Simulation summary

According to DFT (PBE), Co2NiRuSi8 (space group Pmm2) has an average volume per atom of 13.5 Å^3/atom.
According to DFT-LDA, Ni₂PtFe (space group Pmmm, No. 47) (-2.4% (001) biaxial strain) has an average volume per atom of 11.3 Å^3/atom.
At the PET-OMat-S (machine-learned potential) level, Al₂Mo (space group P4/mmm, No. 123) (-1.5% (001) biaxial strain) shows an average volume per atom of 18.8 Å^3/atom.
According to SevenNet-0 (machine-learned potential), ε-iron monosilicide (space group P2₁3, No. 198) has an average volume per atom of 11.0 Å^3/atom.
According to PET-MAD-S 1.6 (machine-learned potential), ordered LiGa₀.₅Al₀.₅O₂ (space group C2/m, No. 12) (+3% (001) biaxial strain) has an average volume per atom of 8.8 Å^3/atom.
At the DFT (PBE) level, ordered SrHf₀.₅Ti₀.₅O₃ (space group P4/m, No. 83) (-1.5% (001) biaxial strain) shows an average volume per atom of 12.9 Å^3/atom.
According to DFT (PBE), RuTiSr₂O₆ (space group P4/mmm, No. 123) (+0.75% (001) biaxial strain) has an average volume per atom of 12.4 Å^3/atom.
At the GFN1-xTB (tight binding) level, NiAs-type beryllium telluride shows an average volume per atom of 17.8 Å^3/atom.
According to r2SCAN meta-GGA, GaAlNAs (space group Pmm2) (-0.75% uniaxial strain along [100]) has an average volume per atom of 16.0 Å^3/atom.
According to PET-MAD-S 1.6 (machine-learned potential), ordered In₀.₅Ga₀.₅P (space group P3m1, No. 156) (uniaxial strain ε = -3% along [11̄00]) has an average volume per atom of 22.6 Å^3/atom.
At the rev-vdW-DF2 level, SbGe2BiSe5 (space group P3m1) shows an average volume per atom of 25.9 Å^3/atom.
According to r2SCAN meta-GGA, MoNb (space group R3̄m, No. 166) has an average volume per atom of 17.2 Å^3/atom.
At the DFT (PBEsol) level, BaGa2Al2 (space group Imm2) shows an average volume per atom of 22.5 Å^3/atom.
At the DFT-LDA level, ordered Ga₀.₅Al₀.₅P (space group P3m1, No. 156) (under an applied pressure of 8 GPa) shows an average volume per atom of 18.6 Å^3/atom.
At the rev-vdW-DF2 level, AsI₃ (arsenic triiodide) (space group R3̄, No. 148) (uniaxial strain ε = +1% along [11̄00]) shows an average volume per atom of 37.0 Å^3/atom. Experiment gives unstrained AsI3 (R-3) a volume of 40.19 Å³/atom (diffraction).
At the DFT (PBEsol) level, WNbCo6 (space group P4/mmm) (+2.4% biaxial strain in the (001) plane) shows an average volume per atom of 11.6 Å^3/atom.